Formula  Symmetry  Case  measured  Functional  Remark  Result
CaGa2O4  Fd-3m  Na substituting for Ca, 1 in 4  -  r²SCAN  -  substitution energy 4.79 eV
wurtzite cadmium telluride  -  -  CdTe (P63mc): band gap 1.47 eV (film, UV-Vis absorption)  PBEsol0  -  calculated largest energy gap near the Fermi level 2.172 eV; calculated highest occupied to lowest unoccupied eigenvalue gap 2.172 eV
Ca2Ni2GaC  Immm  (100) slab, 4.0 Å film  -  HSE06  -  electronic DOS in a window of about ±0.2 eV centered on the Fermi energy 1.042 states/eV per atom
MgCuAgTiS4  I-4  -  -  r²SCAN  -  density ρ 3.671 g/cm³; avg. NN distance r_NN 2.340 angstrom; lattice parameter a 5.581 angstrom; lattice constant c 10.80 angstrom; mean Ag–neighbor distance (4 nearest neighbors) 2.539 angstrom; mean Cu–neighbor distance (4 nearest neighbors) 2.306 angstrom
ilmenite magnesium titanate  -  Ir on the Mg site, 1 in 8  undoped MgTiO3 (R-3): band gap 3.7 eV (298 K)  DD-r2SCANH  -  calculated largest energy gap near the Fermi level 2.488 eV; calculated highest occupied to lowest unoccupied eigenvalue gap 0.000 eV; total spin moment per cell 1 μ_B; maximum spin magnetic moment on a single atom 0.256 μ_B
Pb2SnSSe2  Imm2  (100) slab, 4.2 Å film  -  r²SCAN  -  E_vac − E_VBM 4.87 eV
CaAuZnGa2  Imm2  neutral Ca-on-Ga antisite (4-fold site), 25-atom cell, from the pure elements  -  r2SCAN+SOC  doubtful: it includes the strain energy of another functional's geometry  defect formation enthalpy ΔH_f 0.75 eV
Ag2SiSeTe2  Cmc21  (010) slab, 7.4 Å film  -  HISS  -  E_vac − E_VBM 5.99 eV
GaAl3N4  I-42m  -  Al0.75Ga0.25N (alloy, wurtzite, P63mc): band gap 5.25 eV (film, 300 K, deep-UV photoluminescence)  r2SCAN+D4  -  calculated largest energy gap near the Fermi level 3.984 eV; calculated highest occupied to lowest unoccupied eigenvalue gap 3.984 eV
La2O  P4/mmm  -  -  HSE06  -  electronic DOS in a window of about ±0.4 eV centered on the Fermi energy 0.761 states/eV per atom
PuNTe  P4/nmm  neutral vacant Pu site, 24-atom cell  -  HSE06+D3(BJ)  -  total spin moment per cell 24.5 μ_B; maximum spin magnetic moment on a single atom 3.686 μ_B
HfVSn2O8  Immm  -  -  HISS  -  Voigt–Reuss–Hill shear modulus 115.5 GPa; Hill-averaged Young's modulus 299.5 GPa; highest zone-center phonon frequency of the computed cell 855.9 1/cm; maximum spin magnetic moment on a single atom 0.879 μ_B; mixing enthalpy with respect to Cmmm VSnO4 and Cmmm HfSnO4 27.02 meV/atom; Poisson's ratio (Voigt–Reuss–Hill average) 0.297